At the GGA-PBEsol level, titanium nickel silicide (Ti3NiSi8) (Pm-3m) shows a computed band gap of 0.00 eV. According to GGA-PBE, defect chalcopyrite Al2CdTe4 (I-4) (uniaxial strain ∥ [100]: -1%) has a computed band gap of 1.61 eV. At the SCAN level, ordered In0.75Al0.25P (Pmmm) shows a computed band gap of 0.00 eV. Measurements on In0.75Al0.25P (alloy, P63mc) find a band gap of 2.05 eV (nanostructure, 300 K, cathodoluminescence). At the GGA-PBEsol level, yttrium gallium aluminum nitride (YGa2Al3N6) (Cm) shows a computed band gap of 2.41 eV.